DFT results

In2PI [P-6m2] by PBEsol -> electron effective mass 0.53 m_e
CsMo2Se6 [Fd-3m] by SevenNet-0 (machine-learned potential) (remark: without LO-TO splitting) -> highest zone-center phonon 201 cm-1
TiZrSe2Te2, freestanding sheet, keeping the HfZrSe2Te2 lattice by r²SCAN -> work function 5.22 eV
Ba3TaHf2O9 [P4/mmm] by MACE-MPA-0 (machine-learned potential) -> elastic constant C44 78.15 GPa
Ag3Cu3AlSn [Pm] by r²SCAN -> lattice constant a 4.796 Å, lattice constant b 4.407 Å, lattice constant c 5.885 Å, density 8.811 g/cm³, mean distance to the nearest neighbour 2.664 Å, β of the conventional cell 90.65 °
intermetallic CoPt2Ni2 [Imm2] by PBE -> magnetic moment 0.79 μB/atom
MoSeTe [P3m1] by rev-vdW-DF2 -> lattice constant a 3.424 Å, lattice constant c 27.16 Å, density 7.290 g/cm³, mean distance to the nearest neighbour 2.627 Å, shortest distance from Te to its first shell of neighbours 2.717 Å, longest distance from Te to its first shell of neighbours 2.729 Å
calcium lead titanium oxide (Ca2PbTiO6) [I4/m] by WC (remark: doubtful: it includes the strain energy of another functional's geometry) -> formation energy -2.44 eV/atom
intermetallic TaMo2 [I4/mmm] by r²SCAN (remark: doubtful: it includes the strain energy of another functional's geometry) -> formation energy -0.18 eV/atom
barium strontium iridium oxide (Ba2SrIrO6) [Fm-3m] by PBEsol (remark: not the ground state) -> largest spin moment on one atom 0.000 μB
indium aluminum oxide (InAlO3) [R3c] by PW91 -> hole mass (harmonic mean over directions) 2.717 m_e
w-BN, +3% uniaxial strain parallel to [11-20] by r²SCAN+D4 -> lowest optical phonon at the zone centre (negative if imaginary) 484.2 cm⁻¹, mean electronic relative permittivity 4.480 [measured: unstrained BN (F-43m): electronic permittivity 4.46]
intermetallic FeCo2Ni4Au [Pmm2] by EAM (force field) (remark: without LO-TO splitting) -> highest zone-center phonon 289 cm-1
intermetallic Al2MnNi [P4/mmm] by PBE -> density of states within about 0.2 eV of the Fermi level 0.457 states/eV per atom, mean Fermi velocity 4.362 10⁵ m/s, spin polarisation near the Fermi level -21.59 %, largest spin moment on one atom 2.207 μB
rock-salt YSe [Fm-3m], +1.2% biaxial strain in the (001) plane by r²SCAN -> density of states within about 0.2 eV of the Fermi level 0.502 states/eV per atom, mean Fermi velocity 8.328 10⁵ m/s, energy relative to the unstrained cell 4.323 meV/atom, mean in-plane stress, positive in tension 2.430 GPa
Sc2Ge2Te5 [P-3m1] by r²SCAN+rVV10 (remark: doubtful) -> electron effective mass 0.49 m_e